## CrZn₅ in Cmmm
DFT-r2SCAN results
largest atom-resolved magnetic moment: 3.37 μB
μ_0M_s: 0.00 T
abs(P(EF)): 0.00 %
energy of the lowest non-ferromagnetic order relative to the ferromagnetic state: -57 meV per magnetic atom

## PtCuGa4 in P4/mmm
DFT-PBEsol results
total magnetic moment per atom: 0.0 μB/atom

## Nb₂Cr₂C₃ in C2/m, (101) slab, no spin
DFT-PBEsol results
surface formation energy: 2.5 J m-2

## Zn2TaN3 in Cmc21
strained cells' levels (r²SCAN, without spin-orbit coupling) results
CBM deformation potential E_def: 1.1 eV

## MgB₉N in R-3m, gap: HSE06, wavelength: 1310, height: 262
an index that was given by hand results
remark: with an index that was given by hand
minimum pitch between two waveguides at 1310 nm: 1232 nm
maximum principal index of refraction at λ = 1310 nm: 2.71

## Zr₈O₃N in C2/m
DFT-r2SCAN results
total magnetic moment per atom: 0.0 μB/atom

## cadmium tin diphosphide chalcopyrite, temperature: 900, bands: hse06, doping: 19
Boltzmann transport with scattering in proportion to the density of states (r²SCAN's bands fitted to HSE06's, with spin-orbit coupling) results
thermoelectric power for 10¹⁹ electrons/cm³ at 900 K in the DOS scattering model: -97 μV/K
p-type Seebeck coefficient S (10¹⁹ cm⁻³, 900 K, DOS-proportional scattering): 356 μV/K

## ZrGeTe in P4/nmm
r²SCAN+rVV10 results
elastic shear modulus: 42 GPa
tensile modulus: 99 GPa

## La₃Cu₂Ge₄ in P-62m
DFT-r2SCAN results
mean imaginary relative permittivity ε″ due to interband transitions in the 800–2500 nm range: 22.4
⟨σ_abs⟩/V over the 700–1350 nm band for a small sphere in H₂O: 4.3 μm² per μm³
⟨σ_abs⟩/V over the 400–700 nm band for a small sphere in H₂O: 14.7 μm² per μm³

## ScNiGa₃ in Pnma
DFT-r2SCAN results
E_f: -0.6 eV/atom

## gamma-disilver tungstate in Fd-3m
MPB, on r²SCAN with the gap of HSE06 results
minimum wavelength for anomalous GVD in a waveguide: 636 nm

## TbNi₂Ir₃ in P6/mmm, (30-31) slab, no spin
DFT-r2SCAN results
E_vac − EF: 4.5 eV

## Y₃RuO₆ in R-3, (0001) slab
DFT-r2SCAN results
surface formation energy: 1.2 J m-2

## MgBeSi₂P₄ in I-4
DFT-r2SCAN results
ρ: 2.36 g/cm³
E_compound − E_competing phases: 52 meV/atom
cohesive energy (E_coh): 3.99 eV/atom

## triclinic nickel(II) metavanadate
Meep, on r²SCAN+U with the gap of HSE06 results
wire-grid polarisation extinction ratio for 365 nm light: 1.3 dB
wire-grid polarizer transmittance at 365 nm: 95 %

## In₃Se₂S₂ in R-3m
r²SCAN+rVV10 results
total magnetic moment per atom: 0.0 μB/atom

## Gd3AlO6 in Cmc21
Boltzmann equation in r²SCAN results
r2SCAN BTE coherent share of κ_lat at room temperature: 7.61 %
mode-averaged phonon linewidth normalized by frequency at room temperature with the r2SCAN meta-GGA: 2.0 %

## spinel tritin tetranitride, (311) slab
DFT-r2SCAN results
surface formation energy: 1.9 J m-2

## NiWO4 in P2/c
DFT-HSE06 results
calculated energy band gap: 4.0 eV
observed: band gap 3.0 eV (monoclinic wolframite, powder, 300 K, optical absorption)

## MgHfN₂ in I4₁/amd, temperature: 300
Boltzmann equation in the hybrid HSE06 results
HSE06-BTE ⟨κl⟩ at room temperature: 15.33 W/m·K
lattice thermal conductivity along the least conductive direction at room temperature (BTE, HSE06): 13.86 W/m·K
anisotropy factor κ_lat(max)/κ_lat(min) at room temperature from the BTE with the HSE06 hybrid functional: 1.16
average phonon linewidth-to-frequency ratio at room temperature from the Boltzmann transport equation with HSE06: 1.59 %
coherence fraction κC/κL at room temperature (HSE06, BTE): 1.96 %

## In₅PbSb₃Te in P1
DFT-HSE06 results
calculated energy band gap: 0.0 eV

## hexagonal calcium monoaluminate
Boltzmann equation in r²SCAN results
r2SCAN BTE coherent share of κ_lat at room temperature: 33.06 %
mode-averaged phonon linewidth normalized by frequency at room temperature with the r2SCAN meta-GGA: 2.3 %
isotropic average of the lattice thermal conductivity tensor at room temperature (Boltzmann transport, r2SCAN meta-GGA): 2.48 W/m·K

## NdPdBi in F-43m
DFT-r2SCAN results
remark: 4f moments left out
total magnetic moment per atom: 0.0 μB/atom

## AgI₄ in P1
r²SCAN+rVV10 results
ρ: 5.29 g/cm³
cohesive energy (E_coh): 1.89 eV/atom

## Ta3Te2 in I4/mmm
Meep, on r²SCAN+rVV10 results
wire-grid polarisation extinction ratio for 193 nm light: 20.6 dB
wire-grid polarizer transmittance at 193 nm: 35 %

## Hg₄BeSe₅ in I-4
r²SCANh results
mean atomic volume: 26 Å^3/atom

## YPd2B2C in I4/mmm
DFT-r2SCAN results
total magnetic moment per atom: 0.0 μB/atom

## La₄Zn₂O in Fd-3m
DFT-r2SCAN results
ρ: 6.60 g/cm³
E_compound − E_competing phases: 33 meV/atom
cohesive energy (E_coh): 4.12 eV/atom
density of states at the Fermi level: 0.46 per eV per atom

## MnCo₃Ge₂ in Pmma, double counting: fixed, bands: r2scan, kelvin: 600, wavelength: 5000
r²SCAN+DMFT at 600 K with a fixed double counting results
paramagnetic gap from the DMFT optics calculation: 0.0 eV
DMFT reflectance at 5000 nm: 83 %
DMFT-calculated linear absorption coefficient for 5000 nm light: 26.8 per μm
conductivity spectral weight from 0 to 0.5 eV in DMFT, normalised to its band-theory value: 81 %
flat-surface solar absorptivity calculated by DMFT: 43.8 %
daylight transmittance of a 10 nm film of the metal from dynamical mean-field theory: 30 %

## TlCrSnS4 in Pm
r²SCAN+rVV10 results
remark: without scattering by spins
BTE-calculated LTC along the a axis at room temperature using r2SCAN: 2.53 W/m·K
r2SCAN lattice thermal conductivity κL in the b direction at room temperature from the phonon Boltzmann equation: 5.12 W/m·K
lattice thermal conductivity along [001] at room temperature obtained by solving the BTE with r2SCAN force constants: 0.95 W/m·K
isotopically pure average lattice thermal conductivity at room temperature (r2SCAN, BTE): 2.87 W/m·K
largest principal value of the r2SCAN BTE lattice thermal conductivity tensor at room temperature: 5.12 W/m·K

## Li₅TaO₅ in C2/m
r²SCANh, of the electrons alone, at long wavelengths results
optical anisotropy Δn: 0.065
refr. index: 1.809

## magnesium hafnate in R3c
DFT-r2SCAN results
BTE-calculated LTC along the a axis at room temperature using r2SCAN: 11.36 W/m·K
r2SCAN lattice thermal conductivity κL in the b direction at room temperature from the phonon Boltzmann equation: 11.36 W/m·K
lattice thermal conductivity along [001] at room temperature obtained by solving the BTE with r2SCAN force constants: 13.54 W/m·K
MFP below which phonons contribute 50% of κ_lat at room temperature (r²SCAN, BTE): 72.9 nm
isotopically pure average lattice thermal conductivity at room temperature (r2SCAN, BTE): 12.19 W/m·K
Γ_4ph/Γ_total of heat-carrying phonons at room temperature (r2SCAN, BTE): 4.0 %